Simulation summary

In3GaN2As2 [Cm, monoclinic], ε_biax = -1% in the (010) plane | DFT-r2SCAN (remark: without LO-TO splitting) | top zone-centre optical mode: 555 cm^-1
epsilon-Fe3N | DFT-HSE06 | density of states N(E) averaged over approximately EF ± 0.2 eV: 0.280 states/eV per atom | DOS spin polarization near EF: -46.21 % | largest atomic spin magnetic moment: 3.271 μ_B; vs measured: ordered moment = 2.2 μB (powder, for Fe, 4.2 K, time-of-flight neutron diffraction)
Zr4SeS [C2/m, monoclinic] | MS1 | density of states N(E) averaged over approximately EF ± 0.4 eV: 0.548 states/eV per atom
MgCdPd3Si [R3m, rhombohedral], uniaxial ε_[1-100] = +1.6%, ε⊥ = 0 | MACE-MPA-0 (machine-learned potential) (remark: without LO-TO splitting) | top zone-centre optical mode: 318 cm^-1
MgLa3Y2 [P4/mmm, tetragonal], +0.75% [110] uniaxial strain | optB88-vdW | average volume per atom: 33.2 Å^3/atom
MgCdSn2P2As2 [P1, triclinic] | DFT-PBEsol | longitudinal sound velocity vl (polycrystalline): 4.428 km/s | transverse wave speed cT in a polycrystalline solid: 2.327 km/s | Debye temperature from elastic constants: 260.7 K
Ti5HfCN5 [P3m1, trigonal] | DFT-HSE06 | calculated bandgap energy: 0.00 eV
Zr2MoAu [P4/mmm], +2.25% shear strain between [100] and [001] | r2SCAN+SOC | density of states N(E) averaged over approximately EF ± 0.2 eV: 0.743 states/eV per atom | Fermi velocity averaged over the Fermi surface: 3.866 10⁵ m/s | energy difference ΔE with respect to the unstrained lattice: 0.703 meV atom⁻¹ | shear stress τ: 0.657 GPa
Ca2FeWO6 [Fm-3m, cubic] | DFT-PBEsol | lowest zone-center optical phonon frequency (negative if imaginary): -216.4 cm^-1
Y3Sc2InN6 [P2/m, monoclinic] | DFT-HSE06 | formation energy per atom: -1.50 eV per atom
MgIn2TiO6 [R3, rhombohedral] | MACE-MPA-0 (machine-learned potential) | isotropic shear modulus μ (Hill approximation): 66.58 GPa | VRH-averaged elastic modulus E: 173.4 GPa | elastic stiffness c11: 261.8 GPa | elastic stiffness c12: 123.5 GPa | elastic stiffness c13: 86.11 GPa | elastic stiffness c33: 214.8 GPa
CsLaIn2I6 [R3, rhombohedral], ε_biax = +0.8% in the (0001) plane | DFT-r2SCAN (remark: without LO-TO splitting) | top zone-centre optical mode: 125 cm^-1